Ga4AlIn3Sb8 (R3m) by LDA => calculated band gap Eg 0.00 eV
Mg2AsI (P3m1, #156) by PBE => calculated band gap Eg 1.61 eV
NiPt, (110) film, about 12 Å thick ({100} on the underlying cubic axes), with Cu for the outermost Pt by PBE => calculated band gap Eg 0.00 eV
Pb3Ge3Si4 (Cm, #8) by TPSS => calculated band gap Eg 0.00 eV
Sb4Se3S3 (Pmn2_1, #31) by PBE+D3(BJ) => calculated band gap Eg 0.91 eV; vs expt.: Sb4Se3S3 (alloy, Pnma): band gap 1.33 eV (nanostructure, optical absorption)
Ni2In3, (0001) slab, thickness t ≈ 11 Å by rVV10 => calculated band gap Eg 0.00 eV
WSeTe (P6_3mc, #186), 2D sheet, 2 ML by HSE06 => calculated band gap Eg 1.24 eV
Hg4ZnS5 (R3m, #160) by HSE06+D4 => calculated band gap Eg 0.64 eV
PdWO4 (Cmmm, #65) by LDA => calculated band gap Eg 0.00 eV
zinc-blende gallium antimonide(110) (F-43m, #216), 12.8 Å thick film by PBE => calculated band gap Eg 0.47 eV; vs expt.: bulk GaSb (cubic, F-43m): band gap 0.7 eV (300 K)
zirconia (ZrO2), (001) slab, about 8 Å thick, with hafnium in place of the outermost zirconium by HSE06@PBE => calculated band gap Eg 5.05 eV
CsRbSiBrI5 (Imm2) by HSE06@PBE => calculated band gap Eg 0.87 eV
LaScTe3 (P3m1) by PBE0 => calculated band gap Eg 2.37 eV
PbHgSe2 (R3m, #160) by HSE06@PBE => calculated band gap Eg 1.02 eV
LiAlSi(001) (P4/nmm, #129), 6.6 Å thick film by PBEsol => calculated band gap Eg 0.00 eV
SnS2 (I-42d), (110) surface, 6.5 Å film by PBE0@PBE => calculated band gap Eg 3.43 eV; vs expt.: bulk SnS2 (hexagonal, P-3m1): band gap 2.3 eV